How well do first-principles methods describe KSbP2S6 (P21)?

Volume: calculated: DFT-PBE 26.96 Å³/atom; r²SCAN+rVV10 24.4 Å³/atom; DFT (r2SCAN) 25.66 Å³/atom | lab: 24.63 Å³/atom (293 K, diffraction)
Band gap: calculated: DD-RSH-CAM with spin-orbit coupling 3.51 eV; HISS 3.50 eV; hybrid DFT (HSE06) 3.17 eV; r²SCAN+rVV10 2.48 eV; DFT (r2SCAN) 2.55 eV; evGW0 3.77 eV; DFT-PBE 2.27 eV | lab: 2.9 eV (powder, 295 K, UV-vis diffuse reflectance)